{"formula": "Zr3Si4SbSe", "sg": "Amm2", "xc": "DFT (r2SCAN)", "magnetization M [μB per atom]": 0.0}
{"formula": "tetragonal zinc aluminum telluride", "sg": "I-42m", "case": "carriers: holes", "xc": "HSE06 with spin-orbit coupling where it matters, at 300 K", "hole density-of-states effective mass (HSE06) [mₑ]": 0.46}
{"formula": "trigonal KBaTa2Si6O18", "sg": "P312", "xc": "DFT (r2SCAN)", "remark": "the magnetic order is undecided", "maximum atomic magnetic moment μ_max [μ_B]": 0.39, "magnetisation μ0M [T]": 0.03, "lowest energy among non-FM spin configurations, referenced to FM [meV per magnetic atom]": 0.0}
{"formula": "tetragonal In4Sb3Se", "sg": "I-42m", "case": "(103) facet", "xc": "r²SCAN+rVV10", "work function Φ [eV]": 4.2}
{"formula": "tetragonal NiMn4O5", "sg": "I4/m", "xc": "r²SCAN+U", "magnetization M [μB per atom]": 0.0}
{"formula": "orthorhombic NiMo17S36", "sg": "Amm2", "case": "NM calculation", "xc": "HSE06+D3", "cell volume per atom [Å³ per atom]": 17}
{"formula": "breyite (calcium metasilicate)", "xc": "DFT (r2SCAN)", "formation enthalpy [eV atom⁻¹]": -3.3, "experiment": "formation enthalpy -378.6 kcal/mol (β (wollastonite), 298 K)"}
{"formula": "Zr9N11", "sg": "P2/m", "case": "compare: mixture", "xc": "RPBE", "RPBE equilibrium volume [Å³ per atom]": 14.46, "E_form (GGA-RPBE) [eV atom⁻¹]": -1.372}
{"formula": "hexagonal Ti2W2AlC3", "sg": "P63/mmc", "case": "(10-11) facet", "xc": "DFT (r2SCAN)", "surface formation energy [J/m²]": 2.4}
{"formula": "monoclinic K2Na2Bi2Si2O7(CO3)2", "sg": "C2", "xc": "r²SCAN+rVV10", "theoretical density [g/cm3]": 4.46, "energy relative to competing phases [meV atom⁻¹]": 32, "cohesive energy of the solid [eV atom⁻¹]": 5.19}
{"formula": "monoclinic RbBiO3", "sg": "C2/m", "xc": "hybrid DFT (HSE06)", "calculated Eg^dir [eV]": 2.63}
{"formula": "orthorhombic ZrCuGe", "sg": "Pnma", "xc": "DFT-PBEsol", "cell volume per atom [Å³ per atom]": 16}
{"formula": "orthorhombic BiCuS2", "sg": "Pnma", "case": "(013) facet", "xc": "r²SCAN+rVV10", "surface formation energy [J/m²]": 0.5}
{"formula": "NiAs-type PtBi", "sg": "P63/mmc", "xc": "DFT (r2SCAN)", "incompressibility [GPa]": 119}
{"formula": "hexagonal Nb2Ni3Si", "sg": "P63/mmc", "xc": "DFT (r2SCAN)", "formation enthalpy [eV atom⁻¹]": -0.5}
{"formula": "Ba3Y2O6", "sg": "I4/mmm", "xc": "hybrid DFT (HSE06)", "calculated Eg^dir [eV]": 3.99, "calculated band gap with SOC [eV]": 3.99}
{"formula": "triclinic Na12Nb4O15(O2)", "sg": "P1", "case": "(001) facet", "xc": "DFT (r2SCAN)", "surface formation energy [J/m²]": 0.7}
{"formula": "tetragonal PaCu2Si2", "sg": "I4/mmm", "xc": "DFT (r2SCAN)", "remark": "the magnetic order is undecided", "magnetization M [μB per atom]": 0.1}
{"formula": "trigonal Ti2W2N5", "sg": "P-3m1", "case": "(0001) facet", "xc": "DFT (r2SCAN)", "work function Φ [eV]": 7.1}
{"formula": "monoclinic W16Mo15Ru", "sg": "Cm", "xc": "DFT (r2SCAN)", "theoretical density [g/cm3]": 14.79, "energy relative to competing phases [meV atom⁻¹]": 34, "cohesive energy of the solid [eV atom⁻¹]": 6.80, "DOS at EF [per eV per atom]": 0.63}
{"formula": "hexagonal titanium disulfide", "sg": "P63/mmc", "xc": "r²SCAN+rVV10", "cell volume per atom [Å³ per atom]": 19, "experiment": "TiS2 (C2/m): volume 39.12 Å³/atom (diffraction)"}
{"formula": "Cs3Pt2Cu", "sg": "R-3c", "xc": "DFT-PBEsol", "formation enthalpy [eV atom⁻¹]": 0.1}
{"formula": "rhombohedral Ti6Ru6OsAl", "sg": "R-3", "case": "(10-10) facet", "xc": "DFT (r2SCAN)", "surface formation energy [J/m²]": 3.0}
{"formula": "tetragonal Pb8Mo7O28(AsO4)", "sg": "P-4", "xc": "DFT (r2SCAN)", "shear modulus G [GPa]": 25, "Young's modulus [GPa]": 67}